| Formula | Symmetry | System | Functional | Remark | Result |
|---|---|---|---|---|---|
| SnIrAs | F-43m | - | r²SCAN | - | mean atomic volume 19.8 A^3/atom |
| Sn2Ca2SrBa | P4mm | - | r2SCAN+rVV10 | - | mass density 4.06 g cm⁻³; formation energy with respect to competing phases 41 meV/atom; cohesive energy 3.38 eV per atom |
| GaPtGe | F-43m | pH: 7 | a Pourbaix diagram (r2SCAN, with tabulated energies of ions and oxides) | - | aqueous decomposition free energy ΔG_pbx at 1.23 V and pH 7 3.37 eV per atom; atomic fraction lost to dissolution or gas evolution at pH 7 and 1.23 V (excluding O and H) 33 %; Pilling–Bedworth ratio for the O-containing solids formed at pH 7 and 1.23 V 1.1 |
| cesium lead chloride | R-3c | - | r2SCAN+rVV10 | - | magnetic moment per atom 0.00 Bohr magnetons per atom |
| HfBCl | P-3m1 | - | r2SCAN+rVV10 | - | mean atomic volume 15.1 A^3/atom |
| LiSi5BO12 | P21 | - | r2SCAN+rVV10 | - | theoretical band-gap energy 6.36 eV |
| HgCdS2 | R-3m | - | r2SCAN+rVV10 | - | magnetic moment per atom 0.00 Bohr magnetons per atom |
| ScCa2O3 | C2/m | - | r²SCAN | - | magnetic moment per atom 0.00 Bohr magnetons per atom |
| AuPtPdH | I4mm | - | PBEsol with the coupling to phonons | - | γ 4.01 mJ/(mol K²) |
| AlHg2PSe2 | Imm2 | - | a calculation of effective masses (r2SCAN on HSE06's structure, without spin-orbit coupling) | - | direction-averaged hole mass 0.31 m0; DOS effective mass of electrons m_de 0.09 m0; minimum directional electron effective mass 0.08 m0; maximum directional electron effective mass 0.11 m0; energy separation to the next conduction band at the CBM 2.30 eV; DOS effective mass m_d* for holes 0.58 m0 |
| FeHfTe | F-43m | - | r²SCAN | - | E_form -0.34 eV per atom |
| HfGeTe | P4/nmm | - | r²SCAN | - | r2SCAN resistivity of a square wire of width 8 nm at 300 K 70.4 μΩ-cm |
| rubidium | P63/mmc | - | r2SCAN+rVV10 | - | E_form 0.00 eV per atom |
| K2TeI2Cl4 | I4/m | - | r2SCAN+rVV10 | - | minimum optical phonon frequency at q = 0 31 cm^-1; highest Γ-point phonon frequency including LO–TO splitting 278 cm^-1 |
| In2AlF4 | Cmce | - | a learned potential, on a structure that the potential relaxed and DFT didn't | - | mean atomic volume of the structure optimised with a machine-learned potential and not with DFT 15.59 A^3/atom; ΔE_f with both energy and relaxation from an ML potential instead of DFT -2.598 eV per atom; ML-potential decomposition energy (negative if stable, structure relaxed by the potential and not by DFT) 169 meV/atom |
| GaInMg5 | P4/mmm | - | r²SCAN | - | bulk modulus K 46 GPa |
| SrPbTe2O6 | Pm | - | G0W0 from r2SCAN (with r2SCAN's spin-orbit coupling added) | - | theoretical direct QP gap (G₀W₀+SOC) 3.44 eV; theoretical minimum direct gap minus fundamental gap from G0W0 with spin-orbit coupling 0.13 eV |
| VCaNaO4 | P21 | spin polarisation off | r²SCAN | - | E_form -2.76 eV per atom |
| Ru3Fe | P63/mmc | - | r²SCAN | - | mass density 11.38 g cm⁻³; formation energy with respect to competing phases 102 meV/atom; cohesive energy 5.79 eV per atom; total density of states (TDOS) at E_F 0.71 per eV per atom |
| AlCa2SiH2 | R3m | - | r2SCAN+rVV10 | - | E_form -0.49 eV per atom |
| B2 LuAu | Pm-3m | compare: structure | PBE against the same structure | - | energy with respect to the lower-energy polymorph reported for the trial (PBE) 4 meV/atom |
| CaLi2TeI2 | R3m | - | r2SCAN+rVV10 | - | magnetic moment per atom 0.00 Bohr magnetons per atom |
| NbPmO4 | C2/c | - | HSE06 | 4f levels left out | theoretical band-gap energy 5.26 eV |
| nickel orthotellurate | R3 | - | r2SCAN+U | - | mass density 6.36 g cm⁻³; formation energy with respect to competing phases -39 meV/atom |